Relaxed structures from a DFT study of Bi on Al's site in LaAlO3 (R-3c)

They can include metastable forms and reference structures, such as a clean host or a free molecule. Learned potentials proposed many of the starting structures, and made any amorphous part.

A periodic cell (Al15BiLa16O48, charge +2), relaxed in r2SCAN with forces of up to 0.14 eV/Å left:
80
Lattice="-5.3688 3.0997 8.7405 -5.3688 -3.0997 -8.7405 0 -6.1993 8.7405" pbc="T T T"
La -5.367 -3.098 -5.351
Al -2.686 -1.55 -4.369
O -5.262 -4.64 -3.284
O -6.754 -2.411 -3.278
O -4.079 -2.235 -3.27
Al -5.369 -3.101 -2.194
La -5.347 -6.051 -1.123
O -6.665 -3.96 -1.11
O -3.985 -3.797 -1.102
La -7.932 -1.644 -1.118
O -5.462 -1.559 -1.095
La -2.828 -1.601 -1.123
Al -2.685 -4.65 0.001
Al -5.369 0 0
Bi -0.001 0.001 0.002
O -6.754 -5.584 1.04
O -2.519 -3.046 1.032
O -6.826 -0.654 1.047
O -5.026 -7.648 1.137
O -7.867 -3.141 1.135
La -5.37 -3.103 1.126
O -4.157 -0.905 1.144
O -4.073 -5.235 1.15
O -9.489 -1.099 1.163
O -1.575 -0.52 1.171
Al -5.366 -6.15 2.22
Al -8.012 -1.579 2.221
Al -2.731 -1.57 2.223
O -6.655 -7.152 3.209
O -1.232 -2.192 3.223
O -8.229 0.023 3.23
O -3.974 -6.803 3.349
La -2.69 -4.658 3.293
La -8.056 -4.638 3.289
O -5.58 -4.643 3.292
O -9.272 -2.471 3.344
O -3.94 -2.517 3.276
O -6.599 -2.158 3.284
La -5.362 0 3.293
O -2.876 -0.048 3.362
Al -5.369 -3.099 4.372
Al -0.001 -3.1 4.37
Al -2.685 1.549 4.371
O -7.863 -6.152 5.379
O -1.467 -3.727 5.398
La -8.05 -1.542 5.449
O -6.765 0.603 5.394
La -5.377 -6.2 5.452
O -2.511 -6.223 5.511
O -9.507 -4.008 5.52
O -4.139 -4.042 5.458
O -6.8 -3.683 5.466
O -5.16 -1.556 5.453
La -2.684 -1.558 5.452
O -4.085 0.954 5.534
Al -8.009 -4.63 6.519
Al -2.726 -4.621 6.521
Al -5.373 -0.047 6.523
O -9.164 -5.68 7.571
O -6.582 -5.296 7.598
O -1.251 -5.101 7.581
La -5.369 -3.099 7.616
O -2.871 -3.059 7.608
O -6.666 -0.965 7.593
O -5.714 1.449 7.607
O -3.911 -5.547 7.695
O -8.221 -3.153 7.71
O -3.987 -0.616 7.703
Al -2.685 -1.55 8.741
O -5.276 -4.642 9.837
O -6.754 -2.404 9.844
La -7.912 -4.599 9.863
La -2.806 -4.557 9.861
O -4.073 -2.242 9.852
La -5.393 -0.151 9.868
Al -5.371 -3.1 10.935
O -6.662 -3.965 12.012
O -3.985 -3.788 12.02
O -5.477 -1.562 12.026
La -5.373 -3.101 14.093

A periodic cell (Al15BiLa16O48), relaxed in r2SCAN with forces of up to 0.11 eV/Å left:
80
Lattice="-5.3688 3.0997 8.7405 -5.3688 -3.0997 -8.7405 0 -6.1993 8.7405" pbc="T T T"
La -5.37 -3.097 -5.433
O -5.273 -4.641 -3.292
O -6.749 -2.4 -3.288
O -4.067 -2.242 -3.275
Al -5.368 -3.1 -2.209
La -5.347 -6.08 -1.109
O -6.665 -3.959 -1.126
O -3.985 -3.794 -1.114
La -7.955 -1.629 -1.103
O -5.466 -1.557 -1.11
La -2.801 -1.589 -1.107
O -6.754 -5.605 1.001
O -2.493 -3.039 0.997
O -6.84 -0.641 1.015
La -5.365 -3.103 1.103
O -4.94 -7.557 1.225
O -4.061 -5.166 1.17
O -7.81 -3.184 1.154
O -9.443 -1.225 1.237
O -4.212 -0.93 1.155
O -1.693 -0.492 1.263
Al -5.353 -6.135 2.222
Al -8.004 -1.596 2.224
Al -2.745 -1.569 2.224
O -6.664 -7.176 3.18
O -1.203 -2.19 3.196
O -8.251 0.046 3.201
La -8.074 -4.662 3.269
La -2.66 -4.661 3.273
O -5.624 -4.635 3.275
O -3.924 -2.557 3.259
O -6.57 -2.122 3.272
La -5.369 0.027 3.27
O -3.968 -6.738 3.417
O -9.221 -2.507 3.408
O -2.932 -0.074 3.427
Al -5.368 -3.1 4.359
O -7.812 -6.124 5.296
O -1.51 -3.703 5.321
O -6.762 0.543 5.306
La -5.372 -6.226 5.445
O -4.162 -4.083 5.435
O -5.11 -1.562 5.435
La -8.074 -1.535 5.442
La -2.662 -1.541 5.445
O -2.471 -6.244 5.53
O -9.539 -4.024 5.534
O -6.817 -3.642 5.45
O -4.08 0.988 5.549
Al -7.985 -4.629 6.495
Al -2.738 -4.599 6.497
Al -5.385 -0.072 6.498
O -8.991 -5.703 7.496
O -1.332 -4.928 7.537
O -6.681 -1.059 7.537
O -5.821 1.309 7.534
O -6.503 -5.262 7.552
La -5.369 -3.099 7.611
O -2.946 -2.995 7.551
O -3.898 -5.557 7.7
O -8.244 -3.163 7.721
O -3.985 -0.589 7.716
Al -5.367 -6.197 8.728
Al -8.053 -1.553 8.728
Al -2.688 -1.548 8.728
La -7.944 -4.616 9.825
O -5.27 -4.644 9.83
La -2.771 -4.575 9.819
O -6.753 -2.407 9.832
O -4.072 -2.24 9.844
La -5.389 -0.113 9.828
Al -5.369 -3.101 10.922
O -6.665 -3.953 12.001
O -3.994 -3.798 12.015
O -5.463 -1.564 12.017
Al -8.05 -4.649 13.102
Al -2.685 -4.649 13.101
Al -5.367 -0.003 13.103
La -5.367 -3.102 14.139
Bi -5.368 -3.101 17.452

A periodic cell (Al15BiLa16O48, charge +1, atomic moments summing to 0.9 μB), relaxed in r2SCAN:
80
Lattice="-5.3688 3.0997 8.7405 -5.3688 -3.0997 -8.7405 0 -6.1993 8.7405" pbc="T T T"
La -5.367 -3.097 -5.386
Al -8.051 -1.549 -4.371
O -5.268 -4.637 -3.287
O -6.748 -2.403 -3.279
O -4.072 -2.239 -3.27
Al -5.366 -3.099 -2.196
La -5.342 -6.065 -1.111
O -6.663 -3.959 -1.114
O -3.982 -3.796 -1.105
La -7.944 -1.639 -1.104
O -5.461 -1.558 -1.097
La -2.812 -1.593 -1.111
Al -8.052 -4.649 -0.001
Bi -10.736 0.001 -0.001
O -6.752 -5.591 1.027
O -2.504 -3.04 1.016
O -6.832 -0.646 1.034
La -5.365 -3.1 1.122
O -4.974 -7.584 1.177
O -4.066 -5.191 1.167
O -7.832 -3.165 1.151
O -9.456 -1.177 1.201
O -4.189 -0.918 1.159
O -1.653 -0.505 1.215
Al -5.358 -6.142 2.224
Al -8.006 -1.586 2.226
Al -2.736 -1.569 2.228
O -6.656 -7.167 3.196
O -1.211 -2.188 3.208
O -8.24 0.035 3.219
La -2.673 -4.66 3.288
La -8.064 -4.649 3.286
O -5.602 -4.64 3.29
O -3.926 -2.541 3.274
O -6.582 -2.137 3.283
La -5.361 0.015 3.287
O -3.971 -6.77 3.386
O -9.242 -2.488 3.381
O -2.9 -0.063 3.401
Al -10.736 -3.099 4.369
Al -5.367 -3.099 4.37
Al -8.051 1.55 4.369
O -7.835 -6.135 5.339
O -1.492 -3.71 5.358
O -5.132 -1.558 5.449
O -6.763 0.572 5.353
La -5.374 -6.213 5.452
O -2.494 -6.233 5.52
O -4.152 -4.063 5.455
O -9.524 -4.011 5.532
O -6.808 -3.658 5.463
La -8.06 -1.538 5.45
La -2.671 -1.549 5.454
O -4.078 0.97 5.544
Al -7.998 -4.629 6.511
Al -2.728 -4.612 6.513
Al -5.376 -0.056 6.515
O -9.078 -5.693 7.527
O -1.28 -5.02 7.54
O -6.543 -5.28 7.579
La -5.368 -3.099 7.615
O -2.901 -3.033 7.589
O -6.669 -1.008 7.572
O -5.762 1.382 7.565
O -3.901 -5.553 7.705
O -8.229 -3.157 7.723
O -3.982 -0.607 7.712
Al -5.367 -6.199 8.74
Al -8.052 -1.549 8.74
La -7.923 -4.607 9.848
O -5.273 -4.64 9.836
La -2.789 -4.56 9.844
O -6.751 -2.403 9.843
O -4.071 -2.239 9.852
La -5.391 -0.133 9.85
Al -5.368 -3.099 10.934
O -6.662 -3.959 12.009
O -3.986 -3.795 12.018
O -5.467 -1.562 12.026
La -5.368 -3.1 14.124

A periodic cell (Al39BiLa40O120, charge +2), relaxed in r2SCAN:
200
Lattice="-2.6844 -4.6495 13.1107 8.0532 7.7492 8.7405 -13.4219 1.5498 4.3702" pbc="T T T"
Bi 0 0.001 0.001
La -5.386 -0.002 3.292
O -2.886 -0.028 3.328
O -1.267 2.162 3.252
O 1.42 2.506 3.318
La -0.001 0 3.412
Al -2.694 1.548 4.375
Al -8.039 1.555 4.369
O -9.491 0.911 5.441
O -2.518 3.109 5.444
La -2.694 -1.553 5.476
O -6.798 0.643 5.479
O -1.418 0.643 5.47
O -4.115 0.942 5.476
O 1.258 0.904 5.462
O -7.911 3.104 5.475
La -5.368 3.103 5.467
La -0.006 3.11 5.476
O 2.849 3.09 5.476
Al 2.66 4.631 6.546
Al -5.364 0.006 6.556
Al -0.001 0 6.581
Al -2.685 4.65 6.556
O -3.928 -0.63 7.625
O -10.909 1.562 7.628
La -2.687 1.552 7.64
O -9.32 3.749 7.64
O -3.953 3.729 7.625
O 1.403 3.745 7.638
La 5.22 6.143 7.61
O -6.615 -0.918 7.657
O -1.256 -0.915 7.662
O -9.28 -0.614 7.657
O -5.532 1.547 7.659
O -0.154 1.548 7.655
La -8.031 1.552 7.663
O -6.635 4.011 7.659
O -1.275 4.003 7.653
O 4.081 3.994 7.656
Al -8.053 -1.55 8.741
Al -2.687 -1.542 8.737
Al -10.741 3.107 8.745
Al -5.361 3.099 8.736
Al 0 3.1 8.738
O -4.147 -2.162 9.787
O -13.275 0.007 9.831
La -10.73 -0.002 9.845
O -7.885 -0.004 9.844
La -5.376 0.013 9.82
O -2.532 0.004 9.842
La 0.012 0.027 9.824
O -9.47 2.184 9.819
O -4.093 2.194 9.819
O 1.277 2.204 9.826
O -6.782 2.463 9.845
O -1.407 2.456 9.836
La -8.061 4.634 9.827
O -5.173 4.638 9.817
La -2.668 4.632 9.814
O 0.149 4.647 9.829
La 2.665 4.629 9.843
O -1.422 6.841 9.847
O 1.248 7.105 9.812
O -1.442 -2.467 9.859
O 3.902 6.818 9.858
O 6.473 7.213 9.906
Al -5.42 -3.065 10.883
Al -8.058 1.551 10.93
Al -2.683 1.581 10.914
Al 2.685 1.55 10.926
Al -5.373 6.14 10.883
Al 0.024 6.185 10.912
Al 5.315 6.172 10.967
O -3.946 -3.554 11.948
O -10.894 -1.559 12.031
O -0.171 -1.566 12.043
La -13.411 -1.547 12.007
La -8.078 -1.538 12.005
O -5.567 -1.518 11.991
La -2.66 -1.391 11.979
O -9.324 0.631 12.01
O 1.406 0.633 11.996
O -3.962 0.673 12.013
O -11.998 0.909 12.01
O -6.647 0.928 12.038
O -1.279 0.903 12.021
La -10.737 3.1 12.017
O -8.238 3.087 12.029
La -5.368 3.075 12.006
O -2.836 3.115 12.004
La 0.003 3.099 12.024
O 2.52 3.084 12.031
O -6.641 5.232 11.984
O 4.108 5.244 12.025
O -1.264 5.307 12.015
O 1.427 5.544 12.007
O -3.958 5.575 12.042
La -2.558 7.647 11.982
O -5.692 7.651 11.963
O -0.122 7.744 12.015
Al -10.738 0.01 13.11
Al -5.381 0.01 13.108
Al 0.006 0.015 13.116
Al -8.059 4.636 13.106
Al -2.672 4.64 13.113
Al 2.685 4.64 13.112
La -10.722 -3.098 14.19
O -7.931 -3.095 14.207
La -5.496 -2.997 14.241
O -9.481 -0.895 14.215
O -4.095 -0.925 14.18
O -6.79 -0.657 14.207
O -12.16 -0.595 14.197
O -1.412 -0.581 14.237
O -5.218 1.535 14.217
La 2.686 1.549 14.204
O -10.573 1.566 14.191
La -8.056 1.551 14.198
La -2.686 1.575 14.215
O 0.185 1.563 14.192
O -6.774 3.747 14.201
O -1.407 3.721 14.183
O 3.945 3.741 14.211
O -9.459 4.018 14.225
O -4.092 3.977 14.208
O 1.271 4.019 14.211
La -5.392 6.041 14.241
O -7.881 6.216 14.179
O -2.486 6.168 14.231
La 0.024 6.188 14.217
O 2.84 6.208 14.19
O -2.361 -3 14.259
O -4.107 8.204 14.274
Al -13.368 -1.522 15.255
Al -8.078 -1.536 15.309
Al -2.681 -1.49 15.338
Al -5.371 3.069 15.308
Al 0.005 3.099 15.291
Al -2.633 7.715 15.338
O -14.526 -2.563 16.315
O -9.301 -2.455 16.41
O -11.955 -2.168 16.363
O -6.631 -2.191 16.375
La -10.717 0.02 16.379
O -8.202 0.004 16.393
La -5.386 0.017 16.408
O -2.881 0.013 16.405
La 0.004 0.015 16.394
O -6.646 2.194 16.385
O -1.272 2.187 16.377
O -9.33 2.447 16.396
O -3.961 2.456 16.403
O 1.417 2.467 16.403
La -8.065 4.623 16.398
O -5.521 4.646 16.379
La -2.676 4.636 16.401
O 5.222 4.642 16.391
O -0.168 4.654 16.377
La 2.678 4.652 16.376
O -3.906 6.812 16.435
O -6.612 7.116 16.364
Al 2.687 1.543 17.476
Al -8.053 1.55 17.484
Al -2.693 1.552 17.486
Al -5.365 6.192 17.485
La -13.272 -1.492 18.612
O -6.778 0.648 18.568
O -1.419 0.639 18.563
O -12.134 0.656 18.565
O -9.457 0.906 18.583
O -4.1 0.92 18.597
O 1.267 0.901 18.582
O -7.899 3.103 18.567
La -5.366 3.096 18.582
O -2.522 3.103 18.562
La -0.022 3.097 18.559
O 2.856 3.088 18.594
O -4.125 5.28 18.597
O 1.227 5.264 18.565
O -6.796 5.564 18.56
O -1.438 5.567 18.564
Al -8.052 4.65 19.641
Al -10.713 0.019 19.676
Al -2.689 4.644 19.666
La -8.048 1.541 20.745
O -0.142 1.546 20.747
O -10.903 1.561 20.745
O -3.938 3.709 20.746
O -1.255 4.006 20.743
O -5.535 1.542 20.778
La -2.684 1.548 20.757
O -9.311 3.747 20.76
O 1.438 3.739 20.781
O -6.636 4.006 20.752
Al -5.359 3.102 21.847
Al -0.015 3.095 21.853
La -8.052 4.652 22.81
O -9.473 2.144 22.903
O -5.167 4.677 22.894
O -6.787 2.488 22.97

A periodic cell (Al39BiLa40O120), relaxed in r2SCAN:
200
Lattice="-2.6844 -4.6495 13.1107 8.0532 7.7492 8.7405 -13.4219 1.5498 4.3702" pbc="T T T"
La -5.385 0.004 3.295
La -0.002 -0.003 3.346
O -1.271 2.151 3.264
O -2.943 -0.056 3.413
O 1.424 2.567 3.397
Al -8.023 1.562 4.367
Al -2.699 1.55 4.381
O -9.478 0.92 5.433
O -2.51 3.121 5.44
La -2.682 -1.549 5.474
O -6.799 0.638 5.488
O -1.422 0.65 5.481
O 1.258 0.901 5.467
O -4.129 0.991 5.5
O -7.889 3.102 5.486
La -5.368 3.115 5.468
La -0.004 3.097 5.468
O 2.874 3.074 5.516
Al -5.362 0.016 6.558
Al -0.003 -0.001 6.572
Al -2.685 4.649 6.557
Al 2.667 4.631 6.552
O -3.906 -0.603 7.597
O -10.911 1.574 7.638
La -2.683 1.56 7.638
O -3.959 3.719 7.611
O 1.396 3.747 7.639
O -9.324 3.757 7.642
La 5.25 6.157 7.637
O -6.599 -0.93 7.662
O -1.251 -0.911 7.667
O -9.254 -0.587 7.663
O -0.151 1.547 7.657
La -8.043 1.568 7.657
O -5.555 1.551 7.673
O -6.642 4.027 7.673
O -1.283 3.997 7.66
O 4.077 4.011 7.677
Al -8.055 -1.549 8.74
Al -2.694 -1.535 8.732
Al -5.361 3.102 8.737
Al -0.003 3.099 8.739
Al -10.742 3.112 8.752
O -4.198 -2.124 9.714
O -13.281 0.005 9.834
La -10.745 0.002 9.845
La -5.38 0.027 9.822
O -2.531 0.006 9.844
La -0.001 0.028 9.83
O -9.468 2.169 9.813
O -4.089 2.192 9.814
O 1.276 2.205 9.825
O -1.406 2.454 9.837
La -8.067 4.631 9.833
O -5.137 4.633 9.805
La -2.661 4.637 9.827
O 0.146 4.647 9.827
La 2.662 4.627 9.841
O 1.218 7.112 9.798
O -1.456 -2.462 9.853
O -7.869 -0.009 9.857
O -6.784 2.479 9.86
O -1.435 6.835 9.856
O 3.834 6.79 9.882
O 6.354 7.221 10.001
Al -5.44 -3.038 10.867
Al -8.066 1.552 10.937
Al -2.681 1.574 10.917
Al 2.686 1.553 10.927
Al -5.387 6.113 10.869
Al 0.016 6.19 10.915
Al 5.295 6.171 10.983
O -4.04 -3.402 11.904
O -5.655 -1.45 11.946
O -6.664 5.127 11.939
O -5.776 7.494 11.921
O -10.909 -1.573 12.045
La -8.091 -1.544 12.009
O -0.171 -1.544 12.04
La -2.664 -1.424 12.007
O -9.329 0.61 12.008
O 1.413 0.633 11.988
O -3.964 0.672 12.012
O -11.995 0.909 12.005
O -1.269 0.92 12.023
La -10.754 3.099 12.02
O -8.301 3.07 12.044
La -5.359 3.075 12.014
O -2.835 3.11 12.001
La 0.006 3.098 12.026
O 2.512 3.081 12.039
O 4.114 5.214 12.024
O -1.249 5.292 12.018
O 1.436 5.548 11.999
O -3.941 5.557 12.044
La -2.586 7.666 12.007
O -0.123 7.745 12.018
O -6.66 0.977 12.062
Al -10.742 0.01 13.11
Al -5.398 0.019 13.104
Al 0.015 0.025 13.117
Al -8.067 4.623 13.105
Al -2.659 4.63 13.118
Al 2.69 4.641 13.112
O -7.93 -3.094 14.204
La -5.46 -3.021 14.213
O -9.49 -0.898 14.228
O -4.112 -0.918 14.171
O -12.169 -0.56 14.19
O -6.804 -0.64 14.208
O -5.214 1.536 14.225
O -10.565 1.572 14.185
La -8.059 1.553 14.198
La -2.692 1.572 14.211
O 0.237 1.576 14.186
La 2.7 1.551 14.202
O -6.783 3.73 14.202
O -1.396 3.681 14.166
O 3.944 3.743 14.216
O -9.463 4.024 14.24
O -4.09 3.977 14.211
O 1.276 4.037 14.215
La -5.387 6.082 14.216
O -7.873 6.201 14.175
La 0.033 6.193 14.215
O 2.856 6.222 14.179
O -2.292 -2.889 14.335
O -1.394 -0.502 14.27
O -2.421 6.117 14.263
O -4.047 8.089 14.354
Al -13.338 -1.517 15.238
Al -8.065 -1.541 15.309
Al -5.371 3.075 15.307
Al 0.011 3.1 15.289
Al -2.668 -1.473 15.353
Al -2.622 7.695 15.354
O -14.36 -2.561 16.255
O -11.862 -2.129 16.327
O -9.259 -2.467 16.43
O -6.616 -2.185 16.367
La -10.711 0.027 16.382
O -8.198 0.003 16.398
La -5.392 0.009 16.397
O -2.913 0.018 16.409
La 0.014 0.016 16.39
O -6.646 2.196 16.387
O -1.269 2.172 16.364
O -9.328 2.448 16.399
O -3.963 2.458 16.409
O 1.415 2.485 16.414
La -8.049 4.627 16.392
O -5.519 4.641 16.383
La -2.676 4.624 16.402
O 5.227 4.643 16.392
O -0.187 4.66 16.365
La 2.689 4.652 16.377
O -6.602 7.103 16.378
O -3.853 6.772 16.513
Al -2.692 1.547 17.485
Al 2.689 1.539 17.472
Al -8.049 1.552 17.484
Al -5.359 6.184 17.494
O -12.131 0.64 18.547
O -1.412 0.623 18.549
O -2.501 3.099 18.55
La -13.31 -1.51 18.581
O -6.771 0.655 18.566
O -9.45 0.905 18.585
O -4.094 0.929 18.612
O 1.272 0.896 18.582
O -7.902 3.104 18.567
La -5.369 3.089 18.585
La -0.015 3.083 18.565
O 2.869 3.077 18.593
O 1.199 5.235 18.55
O -4.148 5.253 18.628
O -6.8 5.558 18.561
O -1.456 5.58 18.561
Al -8.051 4.652 19.649
Al -10.723 0.018 19.671
Al -2.694 4.633 19.666
O -0.165 1.547 20.738
O -10.926 1.579 20.707
O -3.928 3.659 20.723
O -6.635 4 20.747
O -1.26 4.009 20.737
La -5.368 6.2 20.748
O -5.546 1.528 20.788
La -2.686 1.535 20.754
La -8.051 1.551 20.754
O 1.414 3.734 20.78
O -9.31 3.752 20.757
Al -5.354 3.101 21.844
Bi 5.368 3.099 21.834
Al -0.028 3.091 21.853
O -9.476 2.086 22.828
O -5.11 4.706 22.813
La -2.665 4.646 22.929
La -8.049 4.656 22.861
O -6.785 2.507 22.969

A periodic cell (Al39BiLa40O120, charge +1, atomic moments summing to 0.9 μB), relaxed in r2SCAN:
200
Lattice="-2.6844 -4.6495 13.1107 8.0532 7.7492 8.7405 -13.4219 1.5498 4.3702" pbc="T T T"
Bi 0 0 0
La -5.387 0 3.291
O -1.267 2.154 3.258
O -2.916 -0.043 3.37
La -0.002 -0.003 3.385
O 1.424 2.537 3.358
Al -2.697 1.549 4.377
Al -8.032 1.557 4.369
O -9.482 0.916 5.439
O -2.515 3.114 5.441
La -2.691 -1.552 5.473
O -6.798 0.64 5.483
O -1.42 0.646 5.475
O 1.257 0.902 5.463
O -4.123 0.966 5.486
O -7.899 3.103 5.48
La -5.369 3.109 5.467
La -0.005 3.103 5.472
O 2.863 3.081 5.495
Al 2.664 4.631 6.549
Al -5.363 0.011 6.556
Al -0.002 -0.001 6.577
Al -2.684 4.649 6.555
O -3.916 -0.616 7.608
O -10.912 1.567 7.634
La -2.686 1.555 7.639
O -3.956 3.724 7.617
O 1.4 3.744 7.637
O -9.321 3.752 7.64
La 5.235 6.152 7.623
O -6.605 -0.926 7.66
O -1.254 -0.913 7.662
O -9.266 -0.6 7.66
O -5.543 1.549 7.665
O -0.153 1.547 7.655
La -8.036 1.559 7.658
O -6.638 4.019 7.666
O -1.278 3.999 7.655
O 4.08 4.003 7.665
Al -8.053 -1.55 8.741
Al -2.691 -1.538 8.733
Al -10.74 3.109 8.749
Al -5.36 3.101 8.736
Al -0.002 3.099 8.738
O -4.176 -2.14 9.747
O -13.278 0.007 9.832
La -10.738 0 9.844
O -7.876 -0.006 9.85
La -5.376 0.02 9.819
O -2.532 0.006 9.841
La 0.005 0.026 9.825
O -9.468 2.175 9.816
O -4.091 2.192 9.816
O 1.276 2.203 9.825
O -1.407 2.455 9.836
La -8.063 4.633 9.829
O -5.156 4.635 9.812
La -2.666 4.635 9.818
O 0.147 4.647 9.826
La 2.663 4.625 9.841
O 1.229 7.111 9.803
O -1.449 -2.463 9.852
O -6.783 2.471 9.851
O -1.429 6.838 9.852
O 3.86 6.799 9.874
O 6.395 7.211 9.948
Al -5.426 -3.055 10.876
Al -8.06 1.551 10.933
Al -2.682 1.578 10.915
Al 2.685 1.55 10.926
Al -5.378 6.13 10.876
Al 0.02 6.188 10.913
Al 5.304 6.169 10.975
O -3.986 -3.485 11.908
O -5.73 7.577 11.928
O -10.901 -1.565 12.037
O -0.174 -1.555 12.042
La -13.416 -1.548 12.008
La -8.082 -1.54 12.007
O -5.605 -1.49 11.973
La -2.662 -1.408 11.992
O -9.326 0.621 12.009
O 1.409 0.632 11.992
O -3.962 0.672 12.012
O -11.996 0.909 12.006
O -1.274 0.912 12.021
O -6.65 0.95 12.047
La -10.745 3.1 12.017
O -8.265 3.08 12.034
La -5.363 3.076 12.008
O -2.836 3.113 12.002
La 0.005 3.098 12.025
O 2.516 3.082 12.035
O -6.65 5.184 11.965
O 4.113 5.227 12.027
O -1.255 5.298 12.015
O 1.433 5.546 12.001
O -3.948 5.567 12.042
La -2.573 7.657 11.995
O -0.124 7.744 12.017
Al -10.741 0.01 13.109
Al -5.388 0.014 13.107
Al 0.011 0.02 13.116
Al -8.064 4.63 13.105
Al -2.665 4.636 13.115
Al 2.687 4.64 13.112
La -10.72 -3.099 14.19
O -7.93 -3.094 14.205
La -5.48 -3.008 14.228
O -9.487 -0.897 14.221
O -4.105 -0.918 14.179
O -12.166 -0.577 14.194
O -6.798 -0.648 14.207
O -5.217 1.537 14.22
La 2.692 1.55 14.205
O -10.569 1.568 14.187
La -8.058 1.551 14.197
La -2.689 1.573 14.214
O 0.212 1.57 14.188
O -6.779 3.737 14.2
O -1.403 3.699 14.175
O 3.942 3.74 14.215
O -9.462 4.018 14.23
O -4.091 3.978 14.209
O 1.272 4.029 14.212
La -5.391 6.057 14.23
O -2.448 6.139 14.249
O -7.88 6.205 14.179
La 0.028 6.189 14.215
O 2.848 6.215 14.184
O -2.324 -2.928 14.294
O -1.403 -0.536 14.257
O -4.068 8.135 14.314
Al -13.357 -1.52 15.247
Al -8.073 -1.538 15.309
Al -2.675 -1.481 15.346
Al -5.371 3.072 15.307
Al 0.007 3.099 15.289
Al -2.627 7.705 15.346
O -14.448 -2.562 16.274
O -11.912 -2.149 16.347
O -9.283 -2.461 16.419
O -6.624 -2.188 16.37
La -10.716 0.025 16.38
O -8.201 0.003 16.395
La -5.387 0.014 16.404
O -2.897 0.015 16.409
La 0.01 0.016 16.392
O -6.646 2.194 16.386
O -1.27 2.178 16.371
O -9.329 2.447 16.397
O -3.962 2.457 16.406
O 1.415 2.475 16.406
La -8.058 4.624 16.396
O -5.521 4.643 16.381
La -2.676 4.63 16.403
O 5.225 4.643 16.39
O -0.177 4.656 16.372
La 2.684 4.65 16.378
O -6.605 7.112 16.369
O -3.877 6.789 16.475
Al -2.693 1.549 17.486
Al 2.687 1.541 17.473
Al -8.051 1.551 17.483
Al -5.362 6.188 17.489
La -13.289 -1.501 18.598
O -12.133 0.647 18.557
O -1.416 0.63 18.556
O -6.775 0.651 18.566
O -9.453 0.906 18.584
O -4.097 0.925 18.604
O 1.268 0.898 18.581
O -7.901 3.103 18.566
La -5.368 3.094 18.583
O -2.51 3.101 18.556
La -0.018 3.091 18.563
O 2.858 3.083 18.588
O 1.213 5.25 18.561
O -4.137 5.266 18.614
O -6.8 5.563 18.559
O -1.448 5.576 18.562
Al -8.051 4.65 19.644
Al -10.717 0.019 19.673
Al -2.69 4.639 19.665
La -8.047 1.547 20.749
O -0.154 1.546 20.742
O -10.915 1.569 20.726
O -3.93 3.683 20.735
O -6.634 4.004 20.748
O -1.255 4.01 20.739
O -5.538 1.536 20.78
La -2.684 1.542 20.755
O -9.31 3.748 20.758
O 1.429 3.734 20.783
Al -5.356 3.101 21.845
Al -0.021 3.092 21.853
La -8.052 4.654 22.837
O -9.477 2.113 22.863
O -5.137 4.692 22.852
O -6.786 2.496 22.964

A periodic cell (Al15BiLa16O48), relaxed in r2SCAN with forces of up to 0.16 eV/Å left:
80
Lattice="-5.3688 3.0997 8.7405 -5.3688 -3.0997 -8.7405 0 -6.1993 8.7405" pbc="T T T"
La -5.418 -3.098 -5.355
Al -2.697 -1.558 -4.371
O -5.366 -4.588 -3.359
O -4.096 -2.243 -3.278
O -6.764 -2.304 -3.192
Al -5.37 -3.104 -2.182
La -5.405 -6.116 -1.16
O -3.985 -3.897 -1.176
O -6.653 -3.974 -1.092
La -7.979 -1.646 -1.124
La -2.722 -1.58 -1.116
O -5.387 -1.619 -1.015
Al -2.695 -4.657 -0.001
Al -5.378 -0.006 -0.001
Bi -0.006 -0.007 -0.001
O -5.333 -7.313 0.897
O -8.125 -3.013 0.949
O -2.596 -2.986 0.927
O -6.891 -0.619 1.01
La -5.363 -3.105 1.07
O -4.062 -5.149 1.201
O -1.77 -0.5 1.2
O -6.804 -5.271 1.265
O -4.277 -0.847 1.279
O -9.479 -0.838 1.583
Al -5.375 -6.128 2.221
Al -8.009 -1.593 2.245
Al -2.762 -1.573 2.228
O -3.977 -7.094 3.127
O -6.569 -2.397 3.083
O -1.198 -2.286 3.116
O -6.667 -7.177 3.201
La -2.684 -4.678 3.262
La -8.039 -4.647 3.278
O -3.906 -2.568 3.297
La -5.403 0.015 3.267
O -9.218 -2.551 3.414
O -5.396 -4.783 3.49
O -7.935 -0.117 3.466
O -2.82 -0.122 3.492
Al -5.376 -3.106 4.369
Al -0.008 -3.107 4.37
Al -2.696 1.545 4.371
O -7.936 -6.088 5.246
O -5.357 -1.431 5.25
O -2.824 -6.094 5.266
O -1.534 -3.667 5.332
O -6.848 -3.641 5.441
La -5.359 -6.229 5.476
La -2.72 -1.567 5.462
La -8.074 -1.535 5.474
O -4.094 0.969 5.544
O -9.56 -3.926 5.627
O -6.784 0.877 5.606
O -4.184 -3.815 5.656
Al -7.992 -4.636 6.509
Al -2.746 -4.622 6.495
Al -5.386 -0.086 6.518
O -1.289 -5.392 7.167
O -8.983 -5.716 7.528
O -6.48 -5.365 7.461
O -6.7 -1.075 7.532
O -3.955 -0.936 7.477
O -3.87 -5.591 7.727
La -5.391 -3.112 7.668
O -8.164 -3.231 7.816
O -2.629 -3.199 7.787
O -5.455 1.1 7.841
Al -2.695 -1.556 8.741
O -5.375 -4.596 9.755
O -4.105 -2.243 9.83
La -8.033 -4.632 9.854
La -2.773 -4.564 9.862
O -6.774 -2.32 9.915
La -5.349 -0.095 9.902
Al -5.388 -3.112 10.922
O -3.998 -3.913 11.933
O -6.666 -3.971 12.016
O -5.394 -1.626 12.098
La -5.34 -3.113 14.095
